Calculations on Ge replacing Ga (Ge_Ga) in BiGaO6Te [P312] (1 out of 6) with r²SCAN yield a theoretical largest spacing between adjacent energy levels near the Fermi level of 2.656 eV and a theoretical highest occupied to lowest unoccupied eigenvalue gap of 0.000 eV. As measured, undoped BiGaO6Te (P312) has a band gap of 3.49 eV (298 K, UV-vis diffuse reflectance).

Calculations on Cd3Mg3Se2Te4 [P3m1] with r2SCANh yield a theoretical largest spacing between adjacent energy levels near the Fermi level of 1.963 eV and a theoretical highest occupied to lowest unoccupied eigenvalue gap of 1.963 eV.

With SCAN+rVV10, we obtain for Sn2GeS3Se3 [P3m1] a theoretical largest spacing between adjacent energy levels near the Fermi level of 0.360 eV and a theoretical highest occupied to lowest unoccupied eigenvalue gap of 0.360 eV.

With B3LYP, we obtain for the neutral N vacancy (V_N) (site 2 of 2) in Cl3MoN [P-1] (40-atom supercell) a theoretical largest spacing between adjacent energy levels near the Fermi level of 1.065 eV, a theoretical highest occupied to lowest unoccupied eigenvalue gap of 0.789 eV and a net magnetic moment of the simulation cell (spin only) of 3 Bohr magnetons.